compound  symmetry  system  functional  calculated Eg [eV]  measured
AlIn2Ga3As6  P31m  -  HSE06+D4  0.92  -
Zn3O2S (100)  Imm2, orthorhombic  7.0 Å thick  HSE06@PBE  3.23  -
2H-silicon carbide (10-10)  P63mc, hexagonal  hydrogen-terminated film, 5.3 Å thick  PBEsol  3.26  bulk SiC (2H, P63mc): band gap 3.3 eV
monoclinic germanium phosphide  C2/m, monoclinic  ultrathin sheet, 2 monolayers  LDA  0.98  bulk GeP (C2/m): band gap 0.9 eV
ordered Si0.5Sn0.5  P-6m2, hexagonal  -  PBE0  1.27  -
CoPtGeSi (010)  Pmc21, orthorhombic  12.1 Å thick  PBE  0.00  -
6H-cadmium iodide  P-3m1, trigonal  ultrathin sheet, number of layers: 1  LDA  2.27  bulk CdI2 (phase not stated): band gap 3.5 eV
Sr2SnSbP2  P4mm, tetragonal  -  PBE+D3(BJ)  0.00  -
HgCdSTe (11-20)  P3m1, trigonal  6.6 Å thick  HSE06  2.15  -
monoclinic hafnium oxide  P21/c, monoclinic  -  HSE06@PBE  5.89  band gap 6.0 eV (monoclinic, approximate)
zinc blende aluminum antimonide  -  -  HSE06  1.75  band gap 1.62 eV (cubic, 298 K)
ordered W0.75Mo0.25S2  Cm, monoclinic  ultrathin sheet, 2 monolayers  PBE0@PBE  2.51  W0.75Mo0.25S2 (alloy, P63/mmc): optical gap 1.9 eV (1 layer, reflectance contrast at room temperature)
Ca4SbAsSe  P3m1, trigonal  -  HSE06@PBE  1.78  -
Ag (silver)  -  thin film exposing the (10-10) face, with a thickness of about 10 Å  PW91  0.00  -
HfZr2N3  Immm, orthorhombic  -  r²SCAN  0.00  -
ZrTiO4  P21212  -  HSE06  4.17  ZrTiO4 (alloy, Pbcn): band gap 3.65 eV (diffuse reflectance at room temperature)
ordered Hf0.5Zr0.5C (10-10)  R-3m, rhombohedral  5.7 Å thick  PBE  0.00  -
YAlO3 (yttrium orthoaluminate)  R-3c, rhombohedral  (11-20) slab, 10.6 Å thick  PBE  3.99  -
Sc2Al  -  (10-10) film, about 13 Å thick, with Mg for the outermost Sc  PBEsol  0.00  -
InGaAl2P4  Cm  -  HSE06@PBE  2.26  -
CaN2 (calcium diazenide)  I4/mmm, tetragonal  (100) slab, 5.3 Å thick  PBE+D4  0.00  -
NaIn  Pm-3m  -  PBE  0.00  -
ordered Mg0.8Zn0.2O  -  thin film exposing the (100) face, approx. thickness: 9 Å, orientation: {211} (parent cubic basis), substitution: Sn for outermost Mg  HSE06  1.87  -
ZnTe  F-43m  (110) surface, 12.7 Å film  HSE06@PBE  2.59  bulk ZnTe (zinc blende, F-43m): band gap 2.25 eV
Ti2SnO6  C222, orthorhombic  -  HSE06  5.02  -
WCoSi  Pnma, orthorhombic  -  PBE  0.00  -
MgS (magnesium sulfide)  P63mc, hexagonal  (10-10) slab, 10.4 Å thick  PBE0@PBE  4.25  -
ordered K0.5Na0.5H (110)  P4/mmm, tetragonal  7.7 Å thick  rSCAN  3.14  -
YTaO4 (yttrium tantalate)  P21/c, monoclinic  -  HSE06@PBE  4.56  YTaO4 (phase not stated): optical gap 5.0 eV (luminescence excitation spectrum)
w-boron nitride (11-20)  -  6.4 Å thick  HSE06  5.03  bulk BN (phase not stated): band gap 6.0 eV
AgHgAsS3  Cc, monoclinic  -  r²SCAN  1.48  optical gap 1.9 eV (at an unstated temperature)
ordered Hf0.5Ti0.5O2  C2, monoclinic  -  HSEsol  3.97  Hf0.5Ti0.5O2 (orthorhombic, Pbcn): optical gap 3.42 eV (film, as deposited, indirect allowed transition, XPS Hf:Ti 0.48:0.52, optical absorption)